Calculated properties

[LAK] half-Heusler MgNiSb (space group F-43m): mean atomic volume = 19.0 A^3/atom
[DFT (PBEsol)] cubic Li₂AuGa (space group F4̄3m, no. 216): DOS within ~0.2 eV of E_F = 0.294 states/eV per atom, Fermi-surface average of v_F = 10.44 10⁵ m/s, arithmetic mean of the Voigt and Reuss shear moduli = 32.05 GPa, Young's modulus (Voigt–Reuss–Hill average) = 83.46 GPa, C11 = 86.45 GPa, C12 = 62.05 GPa
[PET-OMat-S (machine-learned potential)] zinc-blende InP, uniaxially strained by -2.25% along [001]: mean atomic volume = 26.3 A^3/atom; vs observed: unstrained InP (F-43m): volume = 25.03 Å³/atom (diffraction)
[DFT (r2SCAN)] cubic W₃Cu (space group Pm3̄m, no. 221): enthalpy of formation = 0.32 eV/atom